First-principles data

tetragonal Bi2TmO4Br (P4/mmm), biaxially strained by +0.75% in the (001) plane by PBEsol+U -> net spin moment 0.25 Bohr magnetons per atom
corundum-type V2O3 (R-3c), -3.6% biaxial strain in the (10-10) plane by LDA -> net spin moment 0.49 Bohr magnetons per atom
MnCoTe (F-43m), +1.5% uniaxial strain along [111] by TPSS -> net spin moment 1.33 Bohr magnetons per atom
hexagonal chromium(II) selenide (P63/mmc) by AM05+SOC (remark: not the ground state) -> net spin moment 1.66 Bohr magnetons per atom
tetragonal VNi2AgS4 (P-42m), +1.2% [110] uniaxial strain by r²SCAN -> net spin moment 0.25 Bohr magnetons per atom
cubic manganese hexafluorotitanate (Fm-3m), +1% [111] uniaxial strain by r²SCAN -> net spin moment 0.62 Bohr magnetons per atom
rhombohedral chromium(III) fluoride (R-3c) by PBEsol+U -> net spin moment 0.75 Bohr magnetons per atom
VRuPt2 (P4/mmm) by r²SCAN (remark: doubtful) -> net spin moment 0.09 Bohr magnetons per atom
Ca2MnNi2 (C2/m) by LDA -> net spin moment 0.00 Bohr magnetons per atom
tetragonal PdCo2FeN (P4/mmm), +1.12% shear deformation between [110] and [001] by SCAN -> net spin moment 1.33 Bohr magnetons per atom
trigonal Cu2Mg2Eu3P4 (P-3m1) by r²SCAN -> net spin moment 1.91 Bohr magnetons per atom
L12 Pd3Cr (Pm-3m) by r²SCAN -> net spin moment 0.00 Bohr magnetons per atom
tetragonal Fe2Pt5Ni (I4/mmm), biaxially strained by -3.6% in the (001) plane by HSE06 -> net spin moment 1.35 Bohr magnetons per atom
hexagonal CoTiGe (P-62m), biaxially strained by +3.6% in the (0001) plane by WC -> net spin moment 0.19 Bohr magnetons per atom
full-Heusler Co2FeGe by rMGGAC -> net spin moment 1.50 Bohr magnetons per atom; vs lab value: net moment 1.44 μB/atom
tetragonal GaInMnTe4 (I-4) by LDA (remark: not the ground state) -> net spin moment 0.71 Bohr magnetons per atom
monoclinic nickel metaphosphate (C2/m), in the NiV2O6 lattice by r²SCAN (remark: doubtful: it relaxed to a cell whose proportions differ from the given one's by over 8%) -> net spin moment 0.22 Bohr magnetons per atom
orthorhombic MnMo3 (Cmmm) by r²SCAN+SOC -> net spin moment 0.66 Bohr magnetons per atom
monoclinic Cu2FeCa3O6 (C2/m) by HSE12s -> net spin moment 0.50 Bohr magnetons per atom
antiperovskite Mn3CuN (Pm-3m) by r²SCAN (remark: not the ground state) -> net spin moment 2.14 Bohr magnetons per atom
tetragonal diiron boride (I4/mcm), at p = 8 GPa by v2-sregTM -> net spin moment 1.34 Bohr magnetons per atom; vs lab value: Fe2B (I4/mcm) at ambient pressure: saturation moment per atom 1.27 μB (extrapolated to 0 K)
cubic InPd2Mn (Fm-3m), biaxially strained by +1.5% in the (001) plane by LAK -> net spin moment 1.09 Bohr magnetons per atom
trigonal Mn2DyO6 (P-31m) by PBEsol+SOC -> net spin moment 0.01 Bohr magnetons per atom
hexagonal TiW3C4 (P-6m2) by PBEsol (remark: doubtful: two programs disagree under PBEsol) -> net spin moment 0.07 Bohr magnetons per atom
Mn2Ni3Cu (P4/mmm), on the lattice of Mn2Pd3Cu by BEEF-vdW -> net spin moment 0.00 Bohr magnetons per atom
trigonal Pt9FeMn2 (P-3m1) by PBEsol -> net spin moment 1.07 Bohr magnetons per atom
tetragonal AuAg2MnS4 (I-42m), biaxially strained by +1% in the (001) plane by PBEsol -> net spin moment 0.25 Bohr magnetons per atom
TiAuAg2 (I4/mmm) by rSCAN (remark: doubtful: it relaxed to a cell whose proportions differ from the given one's by over 8%) -> net spin moment 0.31 Bohr magnetons per atom
CrFe2Pd2 (I4/mmm), at 4.5 GPa by PBEsol+SOC (remark: doubtful: the result may owe much to the strain of another method's geometry) -> net spin moment 0.67 Bohr magnetons per atom
orthorhombic lanthanum cobaltite (Imma), in the LaAlO3 lattice by HSE06 -> net spin moment 0.00 Bohr magnetons per atom; vs lab value: LaCoO3 (phase not stated): saturation moment per atom 0.14 μB (film, 10 K, epitaxially strained on LSAT(111))
1T-vanadium diselenide, +2% axial strain along [0001] at fixed cross-section by r²SCAN+D3(BJ) -> net spin moment 0.36 Bohr magnetons per atom
Na2MoOBr5 (I4mm) by r²SCAN (remark: not the ground state; doubtful: it relaxed to a cell whose proportions differ from the given one's by over 8%) -> net spin moment 0.11 Bohr magnetons per atom